Simulation summary

LDA gives SbTeS in P-1 a volume of 27.3 Å3/atom.
HSE06+D3 gives ordered Mg<sub>0.75</sub>Cd<sub>0.25</sub>At<sub>2</sub> in I-42m a highest Γ-point phonon frequency of the simulation cell of 293.7 1/cm and an enthalpy of mixing ΔH<sub>mix</sub> from the P42/nmc end members MgAt<sub>2</sub> and CdAt<sub>2</sub> of 0.296 meV per atom.
WC predicts that C1 Mg2 O1 Sc6 in Fm-3m has a volume of 18.4 Å3/atom.
WC gives Al2 Fe3 Si1 in P-3m1 a calculated E<sub>g</sub> of 0.00 eV.
HSE06 predicts that ordered GaP<sub>0.4</sub>As<sub>0.4</sub>Sb<sub>0.2</sub> in R3m (at 6 gigapascals) has a volume of 21.4 Å3/atom.
MACE-MPA-0 (machine-learned potential) gives ordered Cs<sub>0.5</sub>Rb<sub>0.5</sub>ZnBi in P4mm an E<sub>f</sub> of -0.26 eV per atom.
MVS gives RuO<sub>2</sub> (ruthenium oxide) in P4<sub>2</sub>/mnm ([110], [001] shear strain component = +5.4%) a calculated E<sub>g</sub> of 0.00 eV. In the lab, unstrained RuO2 (P42/mnm) shows a band gap of 0 eV (a metal, no gap).
LDA predicts that As2 In2 O1 Rb2 in C2/m (remark: doubtful: it includes the strain energy of another functional's geometry) has an E<sub>f</sub> of -0.82 eV per atom.
SevenNet-l3i5 (machine-learned potential) predicts that Fe3 Ni2 Ta1 in Fmm2 (remark: doubtful: it relaxed to a cell whose proportions differ from the given one's by over 8%) has a Hill shear modulus of 43.90 GPa, an E<sub>VRH</sub> of 123.2 GPa, a Poisson's ratio ν<sub>H</sub> in the Hill approximation of 0.403, a v<sub>L</sub> (polycrystal) of 5.188 km/s, a polycrystalline shear wave velocity of 2.095 km/s and a Debye temperature from elastic constants of 301.2 K.
mBEEF predicts that Mo1 N5 Nb4 in P-6m2 has a volume of 10.5 Å3/atom.
r2SCAN+SOC predicts that ordered AlP<sub>0.4</sub>As<sub>0.2</sub>Sb<sub>0.4</sub> in R3m has a volume of 24.4 Å3/atom.
HSE06 gives Ga2 Lu1 Sr1 Zn2 in P-3m1 a density of states N(E) averaged over approximately E<sub>F</sub> ± 0.2 eV of 0.330 states/eV per atom.
HSE06 predicts that Au3 In1 in P4/mmm has an E<sub>f</sub> of -0.11 eV per atom.
DD-RSH-CAM gives VCoSi in F-43m (+2.4% biaxial strain in the (001) plane, other dimensions held) a calculated minimum direct band gap of 1.356 eV.
PBEsol gives CaV<sub>2</sub>O<sub>6</sub> (calcium metavanadate) in C2/m (-1% axial strain in the [001] direction) a calculated minimum direct band gap of 2.845 eV.
optB86b-vdW gives As4 B2 In3 N1 in R3m a density of states N(E) averaged over approximately E<sub>F</sub> ± 0.2 eV of 0.181 states/eV per atom.
PET-OMat-S (machine-learned potential) predicts that ZrW2Mo5 in I4/mmm has a bulk modulus of 231 GPa.
SevenNet-l3i5 (machine-learned potential) gives Ru1 W3 in Immm (lattice parameters set to V<sub>3</sub>Ru values) a frequency of the lowest Γ-point optical mode (negative values denote imaginary frequencies) of 61.99 1/cm.
PBEsol+SOC gives Pb1 V5 in Cmmm a density of states N(E) averaged over approximately E<sub>F</sub> ± 0.2 eV of 0.922 states/eV per atom.
MACE-MPA-0 (machine-learned potential) gives C1 Hf1 N1 V1 in I-4m2 a frequency of the lowest Γ-point optical mode (negative values denote imaginary frequencies) of -51.11 1/cm.
rev-vdW-DF2 predicts that Ir3 Sc2 Ti1 in P2/m has a density of states N(E) averaged over approximately E<sub>F</sub> ± 0.4 eV of 0.593 states/eV per atom.
r2SCAN predicts that Cl6 In1 Li1 Na2 in R3 has a total (electronic + ionic) dielectric constant of 6.3.
rev-vdW-DF2 gives S1 Se1 W1 in R3m ((0001) biaxial strain, ε = +1.5%) (remark: without LO-TO splitting) a highest Γ-point phonon frequency of 403 1/cm. Experimentally, S1 Se1 W1 (Janus 2H-type monolayer, P3m1) has a highest zone-centre phonon of 423 cm⁻¹ (monolayer, 10 K, Raman).
PBEsol predicts that wurtzite cadmium(II) sulfide ((11-20) biaxial strain, ε = +1%) has a volume of 25.0 Å3/atom. Experimentally, unstrained CdS (P63mc) has a volume of 25.12 Å³/atom (diffraction).